DFT results

Q: What does LDA (VWN) give for Ti3Au [No. 123] (in the Ti3Cu lattice)?
A: The near-Fermi-level density of states (DOS, window half-width ≈ 0.2 eV) is 0.912 states/eV per atom and the mean Fermi velocity ⟨v_F⟩ is 2.195 10⁵ m/s.

Q: What does HSE06 give for Pt3Cd2 [P-3m1]?
A: The near-Fermi-level density of states (DOS, window half-width ≈ 0.2 eV) is 0.435 states/eV per atom.

Task: estimate the MS2 result for YAlSi2 [P-3m1] (remark: doubtful).
Answer: near-Fermi-level density of states (DOS, window half-width ≈ 0.2 eV) 0.269 states/eV per atom

Q: What does optB88-vdW give for Hf2RuCu [No. 225] (uniaxial strain ∥ [110]: -1.6%)?
A: The near-Fermi-level density of states (DOS, window half-width ≈ 0.2 eV) is 0.753 states/eV per atom and the mean Fermi velocity ⟨v_F⟩ is 3.700 10⁵ m/s.

Task: estimate the rev-vdW-DF2 result for Ni2B (dinickel boride) [No. 140] ((001) in-plane biaxial strain of -2%).
Answer: near-Fermi-level density of states (DOS, window half-width ≈ 0.2 eV) 0.556 states/eV per atom

Task: estimate the r²SCAN+SOC result for ScZrCu2 [No. 99].
Answer: near-Fermi-level density of states (DOS, window half-width ≈ 0.2 eV) 0.863 states/eV per atom and mean Fermi velocity ⟨v_F⟩ 2.802 10⁵ m/s

Task: estimate the r²SCAN result for V2Cu3Ir3 [No. 187] (in the V2Ru3Ir3 lattice).
Answer: near-Fermi-level density of states (DOS, window half-width ≈ 0.2 eV) 0.654 states/eV per atom

Q: What does r²SCAN+SOC give for ordered Ta0.5Nb0.5 [No. 67]?
A: The near-Fermi-level density of states (DOS, window half-width ≈ 0.2 eV) is 1.415 states/eV per atom and the mean Fermi velocity ⟨v_F⟩ is 4.361 10⁵ m/s.

Task: estimate the LDA result for TiVSi2 [No. 10].
Answer: near-Fermi-level density of states (DOS, window half-width ≈ 0.2 eV) 0.733 states/eV per atom and mean Fermi velocity ⟨v_F⟩ 3.349 10⁵ m/s

Q: What does HSE06 give for Y3Fe2Zn [No. 123]?
A: The near-Fermi-level density of states (DOS, window half-width ≈ 0.2 eV) is 0.495 states/eV per atom, the near-E_F spin polarization is -3.06 % and the largest atomic spin magnetic moment is 3.408 μ_B.

Task: estimate the PBEsol result for Ba2Bi [No. 139].
Answer: near-Fermi-level density of states (DOS, window half-width ≈ 0.2 eV) 0.720 states/eV per atom

Task: estimate the PBEsol+SOC result for ScAgSn [No. 216].
Answer: near-Fermi-level density of states (DOS, window half-width ≈ 0.2 eV) 0.150 states/eV per atom

Task: estimate the LDA result for Al4NSb3 [No. 121].
Answer: near-Fermi-level density of states (DOS, window half-width ≈ 0.2 eV) 0.086 states/eV per atom

Q: What does LDA give for Cu5SnSi [No. 123]?
A: The near-Fermi-level density of states (DOS, window half-width ≈ 0.2 eV) is 0.267 states/eV per atom.

Task: estimate the sX-LDA result for IrPt2Al2 [No. 164] (at 5 gigapascals).
Answer: near-Fermi-level density of states (DOS, window half-width ≈ 0.2 eV) 0.143 states/eV per atom

Q: What does WC give for HfRhNiCu [No. 47] (+1.6% equibiaxial strain in (001), other strain components zero)?
A: The near-Fermi-level density of states (DOS, window half-width ≈ 0.2 eV) is 0.281 states/eV per atom, the mean Fermi velocity ⟨v_F⟩ is 3.023 10⁵ m/s, the ΔE vs. the undeformed cell is 9.760 meV/atom and the mean in-plane normal stress in the tension-positive convention is 7.163 GPa.

As measured, MnAlGe (P4/nmm) at ambient pressure has an ordered moment of 1.4 μB (powder, for Mn, neutron diffraction).
Task: estimate the HSE06 result for Cu2Sb-type manganese aluminum germanide [No. 129] (at 20 gigapascals).
Answer: near-Fermi-level density of states (DOS, window half-width ≈ 0.2 eV) 0.223 states/eV per atom, near-E_F spin polarization 45.57 % and largest atomic spin magnetic moment 2.872 μ_B

Task: estimate the BEEF-vdW result for InGeSb [No. 8].
Answer: near-Fermi-level density of states (DOS, window half-width ≈ 0.2 eV) 0.608 states/eV per atom and mean Fermi velocity ⟨v_F⟩ 8.666 10⁵ m/s

Task: estimate the AM05 result for ordered Sn0.25Si0.75 [No. 63] (-2.25% equibiaxial strain in (100), other strain components zero).
Answer: near-Fermi-level density of states (DOS, window half-width ≈ 0.2 eV) 0.215 states/eV per atom and mean in-plane normal stress in the tension-positive convention -3.682 GPa

Q: What does SCAN give for MgY2S3 [No. 164]?
A: The near-Fermi-level density of states (DOS, window half-width ≈ 0.2 eV) is 0.280 states/eV per atom.

Task: estimate the rVV10 result for TaW3Ag2 [Cmmm].
Answer: near-Fermi-level density of states (DOS, window half-width ≈ 0.2 eV) 0.638 states/eV per atom

Task: estimate the AM05 result for TaW3Mo4 [No. 47].
Answer: near-Fermi-level density of states (DOS, window half-width ≈ 0.2 eV) 0.525 states/eV per atom

Task: estimate the LDA result for ordered PtS0.5SeTe0.5 [No. 156] (remark: doubtful: it relaxed to a cell whose proportions differ from the given one's by over 8%).
Answer: near-Fermi-level density of states (DOS, window half-width ≈ 0.2 eV) 0.329 states/eV per atom

Q: What does WC give for TiPtHg [No. 129] (in the TiPtAu lattice)?
A: The near-Fermi-level density of states (DOS, window half-width ≈ 0.2 eV) is 0.924 states/eV per atom.

Task: estimate the HSE12s result for MgRh5 [No. 155] (+2.4% equibiaxial strain in (0001), other strain components zero).
Answer: near-Fermi-level density of states (DOS, window half-width ≈ 0.2 eV) 0.934 states/eV per atom, ΔE vs. the undeformed cell 22.54 meV/atom and mean in-plane normal stress in the tension-positive convention 10.46 GPa

Task: estimate the PBEsol result for Rh2CuV [No. 225] (remark: doubtful: the average over energy may be far from the value at the Fermi level itself, and can even change the other way).
Answer: near-Fermi-level density of states (DOS, window half-width ≈ 0.2 eV) 0.448 states/eV per atom

Q: What does PBEsol+SOC give for CoCu2In [P4/mmm] (on the lattice of PdCu2In)?
A: The near-Fermi-level density of states (DOS, window half-width ≈ 0.2 eV) is 0.800 states/eV per atom, the largest atomic spin magnetic moment is 0.726 μ_B and the maximum absolute m_orb over all atomic sites is 0.068 μ_B.

Q: What does r²SCAN+rVV10 give for CaYCuZn [No. 216]?
A: The near-Fermi-level density of states (DOS, window half-width ≈ 0.2 eV) is 0.619 states/eV per atom and the mean Fermi velocity ⟨v_F⟩ is 4.999 10⁵ m/s.

Q: What does PBEsol give for A15 triniobium germanide (uniaxial strain ∥ [001]: +1.5%)?
A: The near-Fermi-level density of states (DOS, window half-width ≈ 0.2 eV) is 1.257 states/eV per atom and the uniaxial tensile stress (negative in compression) is 1.968 GPa.

Q: What does PBEsol give for CoGaSn [F-43m]?
A: The near-Fermi-level density of states (DOS, window half-width ≈ 0.2 eV) is 0.666 states/eV per atom, the mean Fermi velocity ⟨v_F⟩ is 6.058 10⁵ m/s, the G_Hill is 45.74 GPa, the Young's modulus (Voigt–Reuss–Hill average) is 121.8 GPa, the elastic stiffness coefficient c11 is 183.1 GPa and the elastic stiffness coefficient c12 is 89.69 GPa.

Task: estimate the HISS result for MoPd [Pmma].
Answer: near-Fermi-level density of states (DOS, window half-width ≈ 0.2 eV) 0.487 states/eV per atom and mean Fermi velocity ⟨v_F⟩ 5.404 10⁵ m/s

Q: What does HSE06 give for Y5RuAl4 [P4/mmm] (on the lattice of Sc5RuAl4)?
A: The near-Fermi-level density of states (DOS, window half-width ≈ 0.2 eV) is 0.221 states/eV per atom.